Simulation summary

compound  space group  case  theory  remark  result  experiment
4H-tin disulfide  P6₃mc, no. 186  silver substituting for tin, 1 in 8  HSE06+D3(BJ)  doubtful  calculated widest gap near the Fermi level 0.548 eV; net spin moment of the cell 0.500 μB; largest spin moment on one atom 0.082 μB  undoped SnS2 (4-layer polytype, P63mc): band gap = 2.22 eV (optical absorption)
Sn₂Zn₂NAs₃  C2, no. 5  mercury substituting for zinc, 1 in 8  HSE06  -  calculated widest gap near the Fermi level 0.266 eV; calculated gap between filled and empty levels 0.266 eV  -